Simulation summary

Crystal	Symmetry	System	Theory	V/N [Å^3/atom]	observed
La6HfSc2	C2/m	-	SevenNet-0 (machine-learned potential)	32.2	-
hexagonal MnS2	P63mc	-	optPBE-vdW	18.9	MnS2 (Pa-3): volume 18.76 Å³/atom (diffraction)
hexagonal Sn2GePb	P-6m2	-	PBEsol	33.1	-
ZrIrAl	P-62m	-	HSE06	17.2	-
tetragonal Pu	I4/mmm	-	MS1	18.6	Pu (P21/m): volume 20.03 Å³/atom (diffraction)
monoclinic Ni3Ag2PtCu9	Cm	-	PET-OMat-S (machine-learned potential)	12.8	-
tetragonal HfZr4Zn	P4/mmm	-	PET-OMat-S (machine-learned potential)	21.7	-
cubic Fr2NiF6	Fm-3m	(001) biaxial strain, ε = +0.75%	HSE06	21.8	-
orthorhombic Ti2MoGe2Si4	C222	(100) biaxial strain, ε = -0.75%	r2SCAN	14.1	-
tetragonal TiNi2Pd	P4/mmm	-	mBEEF	12.4	-
monoclinic In5GaAs2Sb4	Cm	(010) biaxial strain, ε = +1%	PBEsol	31.8	-
orthorhombic ZrGe	Pnma	pressurized to 2 GPa	MACE-MPA-0 (machine-learned potential)	18.6	-